Experiment gives BN (P63/mmc) a Young's modulus of 85.91 GPa (hexagonal, ceramic, 296 K, hot-pressed, anisotropic, parallel direction), a C11 of 811 GPa (hexagonal layered, inelastic x-ray scattering) and a C12 of 130 GPa (hexagonal, highly oriented pyrolytic). Experiment gives BN (cubic, F-43m) a shear modulus of 405 GPa (polycrystal, 298 K). At the GFN1-xTB (tight binding) level, h-BN shows a Voigt–Reuss–Hill shear modulus of 79.69 GPa, a VRH Young's modulus of 197.6 GPa, an elastic constant C11 of 843.6 GPa, an elastic constant C12 of 240.0 GPa and an elastic constant C13 of 1.30 GPa.

According to PET-OMat-S (machine-learned potential), Cr2SbCl in #166 has a Voigt–Reuss–Hill shear modulus of 7.07 GPa, a VRH Young's modulus of 20.17 GPa, an elastic constant C11 of 55.49 GPa, an elastic constant C12 of 41.58 GPa, an elastic constant C13 of 39.09 GPa and an elastic constant C33 of 62.19 GPa.